DFT results

β-cuprous chloride, uniaxial [1-100] strain of -1.6% by GFN1-xTB (tight binding) => V/N 20.8 Å^3/atom [lab value: unstrained CuCl (P63mc): volume = 21.25 Å³/atom (diffraction)]
orthorhombic BiLi2SbS4 (space group Pmma, No. 51), 0.5 GPa by GGA-PBE => V/N 20.9 Å^3/atom
BaSrTi2O6 (space group Amm2), +0.5% uniaxial strain along [100] by rigid-ion Morse (force field) (remark: doubtful) => V/N 12.5 Å^3/atom
Ba2TiSnO6 (space group Fm-3m) by GGA-PBEsol => V/N 13.4 Å^3/atom
orthorhombic NiZrSi4 (space group Amm2, No. 38), 4 GPa by PET-MAD-S 1.6 (machine-learned potential) => V/N 13.9 Å^3/atom
Sr6Gd2W3O18 (space group R-3m) by PBE+U => V/N 14.8 Å^3/atom
Sn3Ge5 (space group P3m1) by r2SCAN meta-GGA => V/N 27.4 Å^3/atom
trigonal ZnCd2MgS4 (space group P3m1, No. 156) by DFT-LDA => V/N 21.9 Å^3/atom